Sr2MgReS6 (I4/m) was studied in MACE-MPA-0 (machine-learned potential) (remark: doubtful: it relaxed to a cell whose proportions differ from the given one's by over 8%), where its cell volume per atom equals 21.7 Å^3/atom.

Within DFT-PBEsol, Ti3NbCo12 (Cmmm) (-0.75% biaxial strain in the (010) plane) is found to have a maximum first-shell bond length around cobalt of 2.538 Å and an ε_zz (z normal to the (010) plane) of 0.493 %.

Within MACE-MPA-0 (machine-learned potential), TaIrAl2 (I-4m2) (+2.4% uniaxial strain along [110]) is found to have a cell volume per atom of 15.5 Å^3/atom.

Within DFT-PBEsol, TiBiFe2O6 (R3) (-2.25% uniaxial strain along [0001]) (remark: not the ground state) is found to have a density of states within about 0.2 eV of the Fermi energy of 0.579 states/eV per atom, a spin polarization around the Fermi energy of -98.23 %, a largest local magnetic moment (spin contribution) of 3.785 μ_B, an E_strained − E_unstrained of 2.286 meV atom⁻¹ and a uniaxial tensile stress (negative in compression) of -2.679 GPa.

In the lab, SbIn (F-43m) shows a shear modulus of 23 GPa (isotropic average), a longitudinal speed of sound of 3.8 km/s, a transverse speed of sound of 1.91 km/s (293 K) and a Debye temperature of 200 K (calorimetric, limit at 0 K). In the lab, SbIn (sphalerite, F-43m) shows a Poisson's ratio of 0.27. In the lab, SbIn (zincblende, F-43m) shows a Young's modulus of 61.9 GPa (isotropic polycrystal average). SbIn (C2/m) was studied in PET-OMAD-S (machine-learned potential), where its G_Hill equals 10.61 GPa, its VRH-averaged elastic modulus E equals 29.66 GPa, its ν_VRH equals 0.398, its polycrystalline longitudinal elastic wave velocity v_l equals 2.891 km s⁻¹, its polycrystalline transverse sound velocity equals 1.189 km s⁻¹ and its Debye characteristic temperature from elastic data equals 134.9 K.

AlTaO4 (aluminum tantalate) (I41md) was studied in rSCAN, where its calculated band gap E_g equals 3.17 eV.

Within DFT-PBEsol, TiGe (F-43m) is found to have a cell volume per atom of 23.9 Å^3/atom.

Within DFT-PBEsol, MgZrRuIn (P4mm) (-1.5% uniaxial strain along [110]) is found to have a density of states within about 0.2 eV of the Fermi energy of 0.533 states/eV per atom, a mean Fermi speed of 4.104 10⁵ m/s, an E_strained − E_unstrained of 1.945 meV atom⁻¹ and a uniaxial tensile stress (negative in compression) of -1.873 GPa.

HgZn2O3 (Cm) was studied in DFT-PBE, where its formation energy from the elements equals -0.99 eV atom⁻¹.

Al3B3N4As2 (P3m1) (on the lattice of Al3B3N4P2) was studied in TPSS, where its calculated band gap E_g equals 0.00 eV.

TiTa2Nb3N6 (P3m1) (+1.6% biaxial strain in the (0001) plane) was studied in DFT-r2SCAN, where its density of states within about 0.4 eV of the Fermi energy equals 0.295 states/eV per atom, its E_strained − E_unstrained equals 12.66 meV atom⁻¹ and its average in-plane stress (tensile positive) equals 11.57 GPa.

Experiment gives AuAgTe4 (P2/c) a volume of 27.81 Å³/atom (diffraction). Within PET-MAD-S 1.6 (machine-learned potential), sylvanite (AuAgTe4) is found to have a cell volume per atom of 29.3 Å^3/atom.

When unstrained Cs2LiYCl6 (Fm-3m) is measured, the volume is 28.82 Å³/atom (diffraction). Within DFT (LDA), CLYC (CLYC) (-0.8% uniaxial strain along [001]) is found to have a cell volume per atom of 25.9 Å^3/atom.

CdFeOTe (Cmmm) was studied in DFT-PBEsol, where its volumetric mass density equals 7.277 g cm⁻³, its ⟨d_NN⟩ equals 2.544 Å, its cell length a equals 7.431 Å, its unit cell dimension b equals 11.02 Å, its lattice parameter c equals 3.478 Å and its mean distance d_avg of the 6 nearest atoms from the O site equals 2.614 Å.

When Li6NBr3 (Fm-3m) is measured, the volume is 17.59 Å³/atom (diffraction). Li6NBr3 (Fm-3m) was studied in rSCAN, where its cell volume per atom equals 17.9 Å^3/atom.

Within r2SCAN+D3(BJ)-ATM, TiN (titanium nitride) (+2% uniaxial strain along [001]) is found to have a lowest Γ-point phonon frequency excluding acoustic modes (imaginary reported as negative) of 471.7 cm^-1.

AgThCuS3 (Cmcm) was studied in DFT-r2SCAN, where its lowest Γ-point phonon frequency excluding acoustic modes (imaginary reported as negative) equals 23.41 cm^-1.

Within DFT-PBEsol, an atomically thin sheet of WS2 (tungsten disulfide) (-1% biaxial strain in its plane) (remark: without LO-TO splitting) is found to have an ω_max(Γ) of 446 cm^-1.

TiMoRu2 (P4/mmm) was studied in DFT-r2SCAN, where its cell volume per atom equals 14.6 Å^3/atom.

Within WC, Au (gold) (Im-3m) is found to have a mean Fermi speed of 13.93 10⁵ m/s.

TiNbN2 (C2/m) (-1.5% uniaxial strain along [010]) was studied in AM05, where its cell volume per atom equals 9.9 Å^3/atom.

Within DFT-PBE, Ga7P4As2Sb (R3m) (-0.75% uniaxial strain along [0001]) is found to have a cell volume per atom of 22.8 Å^3/atom.

Within DFT-r2SCAN, ZrVS4 (P-6m2) (-1% biaxial strain in the (0001) plane) is found to have a density of states within about 0.2 eV of the Fermi energy of 0.149 states/eV per atom, a spin polarization around the Fermi energy of 16.60 % and a largest local magnetic moment (spin contribution) of 0.998 μ_B.

HfMoO5 (I4mm) was studied in HSE06@PBE, where its calculated band gap E_g equals 2.73 eV.